Simulation summary

Compound & Symmetry & Case & Theory & Remark & Highest zone-center phonon frequency [cm⁻¹] & experimental value \\
\hline
calcium nitride (Ca₃N₂) & P3̄m1 & -2.4% biaxial strain in the (10-10) plane & DFT-r2SCAN & without LO-TO splitting & 429 & - \\
SrLaIr₄ & F4̄3m & - & DFT-r2SCAN & without LO-TO splitting & 186 & - \\
LaPt4Al3 & R-3m & +0.75% biaxial strain in the (11-20) plane & DFT-r2SCAN & without LO-TO splitting & 340 & - \\
PtInSi & F4̄3m & - & DFT-PBEsol & without LO-TO splitting & 191 & - \\
Ca₂Ge₃ & C2/m & - & PET-OMat-S (machine-learned potential) & without LO-TO splitting & 214 & - \\
YMgGa & P6₃mc & at 4 GPa & DFT-HSE06 & without LO-TO splitting & 318 & - \\
rhodium metal (Rh) & R3̄m & - & DFT-HSE06 & without LO-TO splitting & 227 & - \\
rocksalt indium nitride & Fm3̄m & +3% uniaxial strain along [110] & GFN1-xTB (tight binding) & without LO-TO splitting & 265 & InN (F-43m): highest zone-centre phonon 457 cm⁻¹ (film, Raman scattering) \\
Cs₂TiSe₃ & Cmcm & - & DFT-r2SCAN & without LO-TO splitting & 354 & - \\
ZrNiGe & P-62m & - & MACE-MPA-0 (machine-learned potential) & without LO-TO splitting & 268 & - \\
Al₂B₄As₃Sb₃ & P3m1 & - & DFT-r2SCAN & without LO-TO splitting & 650 & - \\
HfSnO₄ & P2/c & - & DFT-r2SCAN & without LO-TO splitting & 782 & - \\
2H-aluminum nitride & - & -1.5% biaxial strain in the (11-20) plane & DFT-PBEsol & without LO-TO splitting & 732 & AlN (F-43m): highest zone-centre phonon 646 cm⁻¹ (film, infrared spectroscopic ellipsometry) \\
Ca₃S₂Se & Immm & - & DFT-r2SCAN & without LO-TO splitting & 246 & - \\
BaSrCa2O2S2 & P3m1 & - & MACE-MPA-0 (machine-learned potential) & without LO-TO splitting & 525 & - \\
brownmillerite-type Sr₂In₂O₅ & - & +1.6% uniaxial strain along [100], other dimensions held & DFT-r2SCAN & without LO-TO splitting & 686 & - \\
TiCo₅ & Cmmm & on the lattice of TiIr5 & DFT-PBEsol & doubtful; without LO-TO splitting & 176 & - \\
Na₂RbRhCl₆ & R3 & - & PET-OMat-S+D3(BJ) (machine-learned potential) & without LO-TO splitting & 306 & - \\
Mg3CdO4 & Pmmm & +0.75% uniaxial strain along [100] & DFT-r2SCAN & without LO-TO splitting & 584 & - \\
MgAl₂TiO₆ & R3 & -3.6% uniaxial strain along [0001] & MACE-MPA-0 (machine-learned potential) & without LO-TO splitting & 718 & - \\
SnVGe2 & Pmc21 & - & DFT-PBEsol & without LO-TO splitting & 320 & - \\
Zr₃Sn & Cmcm & - & DFT-r2SCAN & without LO-TO splitting & 205 & - \\
Ca₃Cd₂Cu₂As₄ & P3̄m1 & - & DFT-PBEsol & without LO-TO splitting & 238 & - \\
Cd₂Al₂O₅ & R3m & - & MACE-MPA-0 (machine-learned potential) & without LO-TO splitting & 607 & - \\
InGa2AlAs4 & Pmm2 & +2.4% biaxial strain in the (100) plane & DFT (LDA) & without LO-TO splitting & 361 & - \\
Na₂AgCl₃ & Immm & - & DFT-PBEsol & without LO-TO splitting & 196 & - \\
BaCdCu₂Zn & I4̄m2 & - & DFT-HSE06 & without LO-TO splitting & 143 & - \\
YTlSnI₆ & P312 & on the lattice of YTlGeI6 & DFT-r2SCAN & without LO-TO splitting & 168 & - \\
AgNCO & P2₁/m & -4.5% uniaxial strain along [100] & DFT (LDA) & doubtful: it relaxed to a cell whose proportions differ from the given one's by over 8%; without LO-TO splitting & 2285 & unstrained AgNCO (P21/m): highest zone-centre phonon 2152 cm⁻¹ (powder, FT-IR absorption) \\
cesium lead triiodide (CsPbI₃) & R3̄c & - & DFT-r2SCAN & without LO-TO splitting & 116 & - \\
NbRuIrMo & Pmmm & - & MACE-MPA-0 (machine-learned potential) & without LO-TO splitting & 195 & - \\
Zr₂Ti₂PbGa & I4mm & - & DFT-r2SCAN & without LO-TO splitting & 243 & - \\